Computed values

r²SCAN run on rock-salt calcium selenide (Fm-3m) finished: bulk modulus = 52 GPa; vs experimental value: bulk modulus 51 GPa (equation of state)
Our DFT code (PBE) run on Ca contact to InP(110) with 2 monolayers of interfacial MgS finished: electron barrier = 0.159 eV, log10 of the density of mid-gap states = 13.13 per eV and cm², work of separation = 1.09 J/m²
vdW-DF-cx run on SrGeCl4 (P21) finished: density = 3.37 g/cm³, energy above competing phases = -1 meV/atom
r²SCAN run on potarite (PdHg), (110) slab finished: work function = 4.40 eV
r²SCAN run on KCu3S2 (P-3m1) finished: energy of formation = -0.60 eV/atom
PBE run on intermetallic SrLa4Y5 (P-6m2) finished: energy of formation = 0.03 eV/atom
r²SCAN+rVV10 run on intermetallic KLaPt4 (R-3m) finished: computed band gap = 0.00 eV
r²SCAN run on barium zinc fluoride Ba2ZnF6 (Cmce) finished: volume = 15.1 Å³/atom
r²SCAN run on intermetallic NpNi5 (P6/mmm) finished: volume = 13.3 Å³/atom
HSE06 run on AuBO3 (C2/c) finished: computed least direct gap = 2.79 eV
VASP (PBEsol with hybrid band edges) run on 10^18.41 cm⁻³ Na-doped SnSe from growth at 300 °C and anion share 1 finished: log10 of the holes per cm³ = 18.43, supersaturation = -0.236 eV
r²SCAN run on 4H hexagonal silver, (10-10) slab finished: surface energy = 0.96 J/m2; vs experimental value: Ag (Fm-3m): mean surface energy 1.1 J/m²
r²SCAN+rVV10 run on ordered MgTe0.25S0.75 (P-6m2) finished: volume = 19.6 Å³/atom
r²SCAN run on ordered AgBr0.5Cl0.5 (R-3m) finished: electronic permittivity by r2SCAN = 4.98
r²SCAN run on Hf2CS MAX phase finished: volume = 14.8 Å³/atom
r²SCAN run on lithium calcium cadmium oxide Li4CaCdO4 (P-3m1) finished: computed band gap = 3.24 eV